With DFT (PBEsol), we obtain for YAl3N4 in No. 12 (fixed YSc3N4 cell) a mean electron effective mass of 0.57 electron masses.
When unstrained SrRuO3 (Pnma) is measured, the volume is 12.08 Å³/atom (diffraction). Calculations on SrRuO3 in Pnma (-2.4% biaxial strain in the (100) plane) with PET-OMat-S (machine-learned potential) yield a volume of 12.2 Å³ per atom.
Calculations on rocksalt RbBr in No. 225 ((110) in-plane biaxial strain of -1.5%) with DFT (PBE) yield a hole mass (harmonic mean over directions) of 1.548 m_e, an energy relative to the unstrained cell of 1.449 meV/atom and a mean in-plane stress, positive in tension of -0.343 GPa.
With SCAN, we obtain for AlBN2 in R3m a volume of 8.2 Å³ per atom.
Calculations on glaserite-type Na2BaMgP2O8 in No. 164 with DFT (PBEsol) yield a formation energy of -2.67 eV per atom.
Calculations on In2AlN3 in Cmc21 (-2% uniaxial strain along [010]) with RPBE yield a theoretical smallest direct gap of 0.865 eV.
With MACE-MPA-0 (machine-learned potential), we obtain for DyYN2 in No. 123 a lowest optical phonon at the zone centre (negative if imaginary) of 133.3 cm⁻¹.
Calculations on ordered Ba0.5Ca0.5TiO3 in No. 99 with SevenNet-0+D3(BJ) (machine-learned potential) yield a volume of 12.3 Å³ per atom.
With GW (G0W0 from PBE), we obtain for InAl2AsP2 in No. 8 a theoretical band gap of 2.13 eV.
Experiment gives NaMnF4 (P21/c) an ordered moment of 3.52 μB (for Mn, at a low temperature, by neutron diffraction, on a powder). With DFT (PBE), we obtain for NaMnF4 in No. 14 ((001) in-plane biaxial strain of +3%) a largest spin moment on one atom of 3.687 μB, an energy relative to the unstrained cell of 4.163 meV/atom and a mean in-plane stress, positive in tension of 1.959 GPa.
Calculations on Li2HCl in No. 166 ([1-100] axis strained uniaxially by +3%) with MACE-MPA-0 (machine-learned potential) yield an energy relative to the unstrained cell of 0.590 meV/atom and a uniaxial stress, positive in tension of 0.346 GPa.
With HSE06@PBE, we obtain for RbLaSn2O6 in No. 123 a theoretical smallest direct gap of 3.463 eV.
Calculations on W2MoO9 in No. 65 with SevenNet-l3i5 (machine-learned potential) yield a lowest optical phonon at the zone centre (negative if imaginary) of -248.5 cm⁻¹.
Calculations on Ca4SnPbO8 in No. 10 ((100) in-plane biaxial strain of -3%) with PET-OMAD-S (machine-learned potential) yield a volume of 12.7 Å³ per atom.
With RPBE, we obtain for a freestanding sheet of ZrNBr (both in-plane lattice constants changed by +1%) an ionization potential of 6.35 eV.
Calculations on CrN in No. 194 with RPBE yield a density of states within about 0.2 eV of the Fermi level of 0.775 states/eV per atom.
In experiments on NiFe (P4/mmm), the volume is 11.49 Å³/atom (diffraction). Calculations on L10 NiFe (initial space group P4/mmm) with DFT-LDA yield a volume of 10.5 Å³ per atom.
With DFT (PBEsol), we obtain for ordered Mg0.25Hg0.75O in No. 6 a formation energy of -0.83 eV per atom.
Calculations on a freestanding sheet of AlI3 with HSE06+D3(BJ) yield an electron affinity of 3.58 eV.
Calculations on ordered Li0.8Na0.2F in No. 139 (shear strain of +1.12% between the [001] and [100] directions) with vdW-DF-cx yield an energy relative to the unstrained cell of 0.172 meV/atom and a shear stress of 0.502 GPa.
Calculations on ordered W0.5Mo0.5S1.5Se0.5 in No. 156 ((0001) in-plane biaxial strain of +1%) with GFN1-xTB (tight binding) yield a hole mass (harmonic mean over directions) of 0.674 m_e, an energy relative to the unstrained cell of 2.222 meV/atom and a mean in-plane stress, positive in tension of 1.973 GPa.
In the lab, HfSe2 (1T, P-3m1) shows a smallest direct gap of 2.02 eV (reflectivity). With HSE06@PBE, we obtain for HfSe2 in I-42d a theoretical smallest direct gap of 3.213 eV.
Calculations on ordered Sr0.5Ca0.5NbO3 in No. 123 with MACE-MPA-0 (machine-learned potential) yield an elastic constant C44 of 41.51 GPa.
Calculations on FeCoPtNi in No. 47 ([010] axis strained uniaxially by -2%) with DFT-LDA yield a theoretical band gap of 0.00 eV.